Q: What does GGA-PBEsol give for rocksalt calcium sulfide?
A: The calculated density is 2.672 g/cc, the mean distance to the closest neighbouring atom is 2.820 Å, the cell parameter a is 5.639 Å and the mean distance between the sulfur site and the 6 closest atoms is 2.820 Å.
Experiment gives it a density of 2.6 g/cm³ (cubic) and a = 5.695 Å (powder, 298 K).

Task: estimate the PBE+U result for Na2NiV2O7 in P1.
Answer: max. atomic spin moment ms 1.790 Bohr magnetons

Task: estimate the GGA-PBE result for rock-salt InSe in Fm-3m.
Answer: bulk modulus 50 GPa
In experiments on it, the bulk modulus is 51.2 GPa (rock-salt, high-pressure phase, extrapolated to zero pressure, powder XRD).

Task: estimate the GGA-PBEsol result for Li2TaNbO6 in R3.
Answer: heat of formation -2.70 eV per atom

Q: What does GGA-PBE give for CoPdGa in Pnma?
A: The cell parameter a is 5.393 Å, the lattice parameter b is 4.009 Å and the c-axis length is 7.490 Å.

Q: What does GGA-PBEsol give for La2NiScO6 in P4/mmm (remark: doubtful)?
A: The density of states within about 0.2 eV of the Fermi energy is 0.085 states/eV per atom, the spin polarization P close to the Fermi level is -0.44 % and the max. atomic spin moment ms is 0.199 Bohr magnetons.

Task: estimate the GGA-PBEsol result for Ru4GeSi3 in R3 (+0.5% biaxial strain in the (0001) plane).
Answer: computed Eg^dir 0.293 eV

Task: estimate the r²SCAN result for Ba2PVO6 in P4/mmm.
Answer: density of states within about 0.2 eV of the Fermi energy 0.224 states/eV per atom, spin polarization P close to the Fermi level 78.94 % and max. atomic spin moment ms 1.391 Bohr magnetons

Q: What does PBE+D3(BJ) give for HfTe2 in P-3m1 (remark: without LO-TO splitting)?
A: The top zone-centre optical mode is 185 cm^-1.

Task: estimate the GGA-PBEsol result for monoclinic tungsten diphosphide ((100) in-plane biaxial strain of +1%).
Answer: cell parameter a 8.447 Å, lattice parameter b 3.181 Å, c-axis length 7.527 Å, calculated density 9.289 g/cc, mean distance to the closest neighbouring atom 2.385 Å and shortest P nearest-neighbour distance 2.190 Å
Experiment gives WP2 (alpha, monoclinic OsGe2-type, C2/m) a = 8.49, b = 3.162, c = 7.456 Å (single crystal, single-crystal X-ray diffraction, on the paper's own axes). Experiment gives unstrained WP2 (α, C2/m) a density of 9.3 g/cm³.

Task: estimate the GGA-PBEsol result for CsCl-type cobalt aluminide (remark: doubtful: it includes the strain energy of another functional's geometry).
Answer: relative energy vs. the Pmm2 polymorph -334.1 meV per atom

Task: estimate the GGA-PBE result for Mg7V in I4/mmm ((110) in-plane biaxial strain of +2.4%).
Answer: magnetic moment per atom 0.00 μB per atom